Crystal	Symmetry	System	experiment	Method	Result
cubic perovskite rubidium calcium fluoride	-	-	a = 4.452 Å	r²SCAN+D4	a 4.442 angstrom
Tl2TeBr6	P4/mnc	-	volume = 33.10 Å³/atom (diffraction)	rev-vdW-DF2	V/N 32.9 A^3/atom
Mn3 O8 Ta2	No. 88	-	a = 11.213, c = 9.772 Å (tetragonal anion-deficient fluorite-related, single crystal, 100 K, single-crystal XRD)	BLYP	a 11.593 angstrom; lattice parameter c 9.916 angstrom
rhombohedral perovskite cesium germanium iodide	-	based on the r²SCAN-rVV10 crystal structure	band gap = 1.6 eV	G0W0 from r²SCAN, plus r²SCAN's shift by spin-orbit coupling	theoretical minimum direct band gap 1.33 eV
spinel zinc thiochromite	-	-	bulk modulus = 96 GPa (300 K, synchrotron powder XRD in a diamond anvil cell with helium)	optB86b-vdW	bulk modulus B 92 GPa
rutile magnesium fluoride	No. 136	-	volume = 10.73 Å³/atom (diffraction)	PET-OMATPES (a learned potential that was trained on r²SCAN), at its own relaxed structure and not DFT's	V/N 10.8 A^3/atom
monoclinic Sr₂CaWO₆	-	-	-	r²SCAN+rVV10	ΔHf -3.11 eV/atom
millerite (nickel(II) sulfide)	No. 160	-	cohesive energy = 4.12 eV per atom (millerite)	r²SCAN+rVV10	cohesive energy (Ec) 4.47 eV/atom
double perovskite cesium sodium iron chloride	No. 225	-	ordered moment = 3.4 μB (for Fe, 1.5 K, neutron powder diffraction)	r²SCAN+rVV10	spin magnetic moment of Fe 4.00 μ_B
α-calcium	-	-	C44 = 14 GPa (single crystal)	r²SCAN+D4	elastic stiffness c33 24.5 GPa; elastic stiffness c44 16.4 GPa; elastic stiffness c66 16.4 GPa
Tl	P63/mmc	-	shear modulus = 2.67 GPa, Young's modulus = 8.3 GPa, Poisson's ratio = 0.45 (polycrystal, 295 K), C11 = 40.8 GPa (single crystal, 300 K, ultrasonic pulse-echo), C12 = 35.4 GPa (single crystal, 300 K, ultrasonic pulse-echo), C13 = 29.9 GPa (hexagonal, single crystal, 298 K)	rev-vdW-DF2	isotropic modulus of rigidity 6.62 GPa; polycrystalline elastic modulus E 18.6 GPa; polycrystalline Poisson's ratio ν 0.401; elastic stiffness c11 37.2 GPa; elastic stiffness c12 29.2 GPa; elastic stiffness c13 24.4 GPa
skutterudite LaRu₄P₁₂	-	-	-	r²SCAN+D4	total magnetic moment per atom 0.00 Bohr magnetons per atom